| Compound | Symmetry | Case | Functional | Remark | Result | experimental value |
|---|---|---|---|---|---|---|
| hexagonal NbWS2Se2 | P-6m2 | under uniaxial strain of +3% in the [0001] direction | GFN1-xTB (tight binding) | - | atomic volume 17.8 Å3/atom | - |
| orthorhombic TiTaGeSi3 | C222 | - | GGA-PBEsol | - | theoretical density 7.398 g/cm³; mean NN distance 2.555 Å; lattice parameter a 4.812 Å; b-axis lattice constant 8.648 Å; c 8.322 Å; Ta-site bond length averaged over the 10 nearest neighbours 2.703 Å | - |
| SnSe | - | 2D form | GGA-PBE | - | E_vac − E_CBM 3.55 eV | - |
| monoclinic HfNbV2O8 | P2 | ↑↓↑↓ spin stacking of (001) planes | optB86b-vdW | - | net magnetic moment μ 0.03 Bohr magnetons per atom | - |
| rhombohedral PbIn | R-3m | at the lattice parameters of HgIn | r²SCAN | - | near-Fermi-level density of states (DOS, window half-width ≈ 0.2 eV) 0.485 states/eV per atom; average electron speed at the Fermi level 12.79 10⁵ m/s | - |
| rhombohedral NiPt | R-3m | - | r²SCAN | - | net magnetic moment μ 0.57 Bohr magnetons per atom | NiPt (disordered, Fm-3m): saturation moment per atom = 0.25 μB (disordered, vibrating sample magnetometer) |
| tetragonal CuIn2Sn2 | I4/mmm | - | optB88-vdW | - | atomic volume 25.1 Å3/atom | - |
| L10 NiFe | - | pressure: 1.5 GPa | EAM (force field) | - | atomic volume 10.3 Å3/atom | NiFe (P4/mmm) at ambient pressure: volume = 11.49 Å³/atom (diffraction) |
| trigonal Ga2PAs | P3m1 | at the lattice parameters of In2PAs | SevenNet-0 (machine-learned potential) | without LO-TO splitting | highest-frequency Γ mode without LO–TO splitting 277 cm⁻¹ | - |
| cubic KNbO3 | Pm-3m | ε_biax = -2.25% in the (110) plane | GGA-PBEsol | - | strain energy 15.99 meV per atom; mean in-plane normal stress in the tension-positive convention -9.271 GPa | - |
| BiSb3Se4Te2 | - | 2D form, biaxially strained in plane by +1.6% | GGA-PBE | - | mean NN distance 2.856 Å; vertical distance between the top and bottom atoms 7.152 Å; distance from antimony to the closest atom in its first coordination shell 2.704 Å; largest Sb–ligand distance in the first coordination shell 3.148 Å | - |
| monoclinic TlTi5Se8 | C2/m | pressure: 3 GPa | GFN1-xTB (tight binding) | doubtful: it relaxed to a cell whose proportions differ from the given one's by over 8% | near-Fermi-level density of states (DOS, window half-width ≈ 0.4 eV) 1.641 states/eV per atom | - |
| tetragonal LaTiAl2O6 | P4/mmm | - | SevenNet-l3i5 (machine-learned potential) | - | formation energy from the elements -2.78 eV per atom | - |
| hexagonal Ba3ReH7 | P63/mmc | - | GGA-PBEsol | - | electron band mass 2.08 m_0 | - |
| monoclinic Cu2Tl2SSe3 | C2 | - | LDA | - | Tl-site bond length averaged over the 4 nearest neighbours 2.656 Å | - |
| tetragonal KNi2PBr | I4mm | - | GGA-PBE | - | minimum optical phonon frequency ω_min at the Γ point (imaginary modes negative) -36.07 cm⁻¹ | - |
| monoclinic PtNiSi2 | P21 | ε_biax = +1% in the (001) plane | GGA-PBEsol | - | atomic volume 13.5 Å3/atom | - |
| monoclinic Ni2Cu3Al | Pm | ε_biax = -2.4% in the (001) plane | GGA-PBE | - | lattice parameter a 4.259 Å; b-axis lattice constant 2.563 Å; c 12.82 Å; theoretical density 7.952 g/cm³; mean NN distance 2.471 Å; distance from nickel to the closest atom in its first coordination shell 2.456 Å | - |
| Mo6AlPt | Pm-3 | - | GGA-PBEsol | - | atomic volume 15.1 Å3/atom | - |
| Bi2S3 | - | 2D form | optB88-vdW | - | VBM depth below vacuum 6.64 eV | - |
| NiAs-type BaO | P63/mmc | ε_biax = +0.5% in the (0001) plane | MACE-MPA-0 (machine-learned potential) | - | atomic volume 21.8 Å3/atom | - |
| orthorhombic ZrTiSi2 | Cmmm | - | GGA-PBE | - | atomic volume 16.4 Å3/atom | - |
| ScInSe2Te | - | 2D form | GGA-PBE | doubtful | E_vac − E_CBM 4.84 eV | - |
| rhombohedral Co3Pd3Sn2 | R3m | - | RPBE | - | near-Fermi-level density of states (DOS, window half-width ≈ 0.2 eV) 0.930 states/eV per atom; spin polarization near the Fermi level -59.56 %; maximum spin magnetic moment on a single atom 1.758 Bohr magnetons | - |